We ran LDA on the (001) surface of rutile SnO2 in P42/mnm (6.4 Å film) and found that its electron affinity is 6.38 eV. Measurements on SnO2 (P42/mnm) find an electron affinity of 4.9 eV.
When a 2D sheet of orthorhombic IIn in Cmcm (3-layer slab) is calculated with r2SCAN, the electron affinity is 3.12 eV.
We ran vdW-DF2 on a 2D sheet of monoclinic ordered Hf$_{0.5}$Zr$_{0.5}$S$_2$ in C2/m (1L) and found that its electron affinity is 5.47 eV.
When a sheet of Janus PtSSe in P3m1 (2 layers) is calculated with LDA (remark: doubtful), the electron affinity is 5.55 eV.
When a (010) slab of ordered Sn$_{0.5}$Si$_{0.5}$O$_2$ (~10 Å slab cut parallel to the {110} planes of the tetragonal parent structure) is calculated with PBEsol, the electron affinity is 5.86 eV.
When a 2D sheet of MoSeTe is calculated with LDA (remark: doubtful), the electron affinity is 5.08 eV.
When the (110) surface of SnSe2 in I-42d (22.3 Å film) is calculated with r2SCAN, the electron affinity is 4.85 eV. When SnSe2 (P-3m1) is measured, the electron affinity is 5.18 eV (n-type).
When a 2D sheet of 2H-MoTe$_2$ (1L) is calculated with LDA, the electron affinity is 3.90 eV. Experiment gives MoTe2 (P63/mmc) an electron affinity of 4.14 eV (film, 5.6 nm, UPS valence edge combined with the Tauc gap).
When Si substituting for B in a sheet of BN (1 in 16) is calculated with LDA, the electron affinity is 3.21 eV.
We ran PBE on a rhombohedral ordered Hg$_{0.5}$Cd$_{0.5}$S$_{0.5}$Te$_{0.5}$(11$\bar{2}$0) slab in R3m (4.4 Å thick) and found that its electron affinity is 3.80 eV.
When a 2D sheet of BiSb$_3$SeTe$_5$ is calculated with HSE06@PBE, the electron affinity is 4.11 eV.
We ran PBE on the (010) surface of HfZrO4 in P21/m (7.1 Å film) and found that its electron affinity is 2.24 eV.